Calculated properties

tetragonal Na3SbS4 (P-421c) by r2SCAN-L => volume 22.9 Å³/atom; vs measured: volume = 23.39 Å³/atom (diffraction)
clinopyroxene LiCrGe₂O₆ (#14) by LDA => energy of formation -2.07 eV/atom